Simulation summary

PET-OMat-S (machine-learned potential) gives triclinic Sn2AgScSe4 (P-1, no. 2) (P-1 ordered phase) a transverse speed of sound in a polycrystal of 1.594 km/s and an elastic Debye temperature of 181.4 K.
r²SCAN predicts that orthorhombic Ga5In3Sb5As3 (Pmm2, no. 25) (+1% (100) biaxial strain) has an energy relative to the unstrained cell of 1.896 meV/atom and a mean in-plane stress, positive in tension of 1.113 GPa.
optB88-vdW predicts that Ge4SnSTe4 (R-3m) (at 1 GPa) has a calculated band gap of 0.00 eV.
r²SCAN gives CuCoP2O7 (C2) (at 8 GPa) a lattice constant a of 6.442 Å, a lattice constant b of 8.096 Å, a lattice constant c of 4.424 Å, a density of 4.409 g/cm³ and a mean distance to the nearest neighbour of 1.596 Å.
r²SCAN+SOC gives Be2Sn2P3As (C2) a mean electron mass of 0.33 m_e.
r²SCAN gives monoclinic SnSe2 (C2/c, no. 15) a mean distance from the Sn site to its 4 nearest neighbours of 2.551 Å.
MACE-MPA-0+D3(BJ) (machine-learned potential) predicts that K3BP2 (C2/c) has an energy of formation of -0.42 eV/atom.
rVV10 predicts that hexagonal MoTe2 has a mean electron mass of 0.54 m_e.
vdW-DF-C09 predicts that chalcopyrite GaLiSe2 has a hole mass (harmonic mean over directions) of 0.445 m_e.
HISS predicts that rhombohedral Al4Fe2Mn (R-3m, no. 166) has a net moment of 0.97 μB/atom.
HSE12 predicts that Co2Ru4Ni6Cu3 (C2/m) (-2.25% uniaxial strain along [010]) (remark: doubtful) has a volume of 12.5 Å³/atom.
r²SCAN predicts that orthorhombic Mg6Pb2Se4Te3S (Fmm2, no. 42) has a mean electron mass of 0.39 m_e.
SG4 gives tetragonal Pd4YCaSi2P2 (P4mm, no. 99) a volume of 16.3 Å³/atom.
PET-OMAD-S (machine-learned potential) gives MgCd2Hg2Se5 (I-4m2) (+1.6% biaxial strain in the (001) plane) an energy relative to the unstrained cell of 1.601 meV/atom and a mean in-plane stress, positive in tension of 0.583 GPa.
DFT-LDA gives Mn5Fe (Cmmm) a net moment of 3.27 μB/atom.
MACE-MPA-0 (machine-learned potential) predicts that hexagonal Ir2B3 (P63/mmc, no. 194) (remark: doubtful: it relaxed to a cell whose proportions differ from the given one's by over 8%) has a shear modulus (Hill average) of 82.42 GPa, a Young's modulus (Hill average) of 226.4 GPa, an elastic constant C11 of 303.5 GPa, an elastic constant C12 of 231.8 GPa, an elastic constant C13 of 265.9 GPa and an elastic constant C33 of 817.8 GPa.
As measured, BiLa (NaCl type, Fm-3m) at ambient pressure has a band gap of 0 eV (a metal, no gap). r²SCAN predicts that tetragonal BiLa (P4/mmm, no. 123) (at 1.5 GPa) has a calculated band gap of 0.00 eV.
r²SCAN predicts that trigonal Mo2Ta3Nb4 (P-3m1, no. 164) (at 2 GPa) has a lattice constant a of 4.628 Å, a lattice constant c of 8.349 Å, a density of 11.86 g/cm³, a mean distance to the nearest neighbour of 2.756 Å, a shortest distance from Nb to its first shell of neighbours of 2.763 Å and a longest distance from Nb to its first shell of neighbours of 2.851 Å.
DFT-LDA gives cubic GaNiPtMn (F-43m, no. 216) (at 4 GPa) a density of states within about 0.2 eV of the Fermi level of 0.630 states/eV per atom, a mean Fermi velocity of 4.488 10⁵ m/s, a spin polarisation near the Fermi level of -28.29 % and a largest spin moment on one atom of 3.281 μB.
SevenNet-0 (machine-learned potential) gives GdNdO2 (R-3m) an energy of formation of -2.82 eV/atom.
GGA-PBEsol predicts that delafossite LaCuO2 (R-3m) (remark: doubtful) has a hole mass (harmonic mean over directions) of 1.940 m_e.
GGA-PBE predicts that rhombohedral Co6Fe3WV2 (R3m, no. 160) has an energy of formation of -0.09 eV/atom.
When FeNi3 (Cu3Au type, Pm-3m) is measured, the saturation moment per atom is 1.2 μB (0 K, ordered state). DFT-LDA predicts that FeNi3 (I4/mmm) has a net moment of 1.08 μB/atom.
In the lab, unstrained SnAu5 (R32) shows a = 5.092, c = 14.333 Å (diffraction). r²SCAN predicts that rhombohedral SnAu5 (R32, no. 155) (-4.5% (11-20) biaxial strain) has a lattice constant a of 5.107 Å, a lattice constant c of 13.88 Å, a mean distance to the nearest neighbour of 2.833 Å, a shortest distance from Sn to its first shell of neighbours of 2.834 Å and a strain normal to the (11-20) plane of 10.61 %.